We ran PBE on tetragonal Ba-122 (I4/mmm) (+2% uniaxial deformation along [110]) (remark: doubtful) and found that its volume is 20 Å³/atom. Measurements on unstrained BaFe2As2 (I4/mmm) find a volume of 20.43 Å³/atom (293 K, diffraction). When molybdenum phosphide (Fm-3m) is calculated with PBEsol, the volume is 15 Å³/atom. In experiments on MoP (P-6m2), the volume is 14.35 Å³/atom (diffraction). When BaO3Ta (Pm-3m) (ε_biax = -3% in the (001) plane) is calculated with PET-OMat-S (machine-learned potential), the volume is 13 Å³/atom. When Al2SeTe (P-6m2) is calculated with PET-OMAD-S+D3(BJ) (machine-learned potential), the volume is 26 Å³/atom.